First-principles data

We ran r²SCAN on Ba4Nb4O11 (P4/mmm) and found that its average volume per atom is 14.5 Å3/atom. When CaTi2SnO6 (Pmc21) is calculated with r²SCAN, the average volume per atom is 11.9 Å3/atom. We ran r²SCAN on KSr4(BO3)3 (Ama2) and found that its average volume per atom is 13.4 Å3/atom. Experimentally, it has a volume of 13.34 Å³/atom (296 K, diffraction). We ran r²SCAN on SrLaMnSbO6 (P21) and found that its average volume per atom is 13.2 Å3/atom. When CaMnF5 (C2/c) is calculated with r2SCAN+U, the average volume per atom is 14.5 Å3/atom. In the lab, CaMnF5 (P2/c) shows a volume of 14.28 Å³/atom (293 K, diffraction). We ran r²SCAN on MnGaGe (P4/nmm) and found that its average volume per atom is 16.2 Å3/atom. When strontium gallium tantalate (Sr2GaTaO6) (I4/m) is calculated with r²SCAN, the average volume per atom is 12.3 Å3/atom. As measured, Sr2GaTaO6 (I4/m) has a volume of 12.27 Å³/atom (298 K, diffraction). We ran r²SCAN on Bi2FeO6 (C2/c) and found that its average volume per atom is 13.6 Å3/atom. When Fe3Sn (Pm-3m) is calculated with r²SCAN, the average volume per atom is 14.0 Å3/atom. In the lab, Fe3Sn (P63/mmc) shows a volume of 13.98 Å³/atom (diffraction). We ran r2SCAN+rVV10 on ScSbTe3 (Pnma) and found that its average volume per atom is 32.5 Å3/atom. When double perovskite Ca2NiOsO6 is calculated with r2SCANh, the average volume per atom is 11.2 Å3/atom. When HfTaSe4 (C2/m) is calculated with vdW-DF3-opt2, the average volume per atom is 22.9 Å3/atom.